Calculated properties

TaNbC<sub>2</sub> (space group P-6m2); DFT-PBEsol (remark: doubtful); phonon-limited resistivity at 300 K: 78.8 μΩ cm
B2 CoGa (space group Pm-3m); DFT-r2SCAN; phonon-limited resistivity at 300 K: 6.6 μΩ cm
HfNbCN (space group P3m1); DFT-r2SCAN; phonon-limited resistivity at 300 K: 25.8 μΩ cm
tr3-CaSi<sub>2</sub>, +2.4% [11-20] uniaxial strain; DFT-PBEsol; phonon-limited resistivity at 300 K: 32.2 μΩ cm; vs measured: unstrained CaSi2 (3-layer polytype, R-3m): resistivity = 33.2 μΩ cm (polycrystal, 273 K)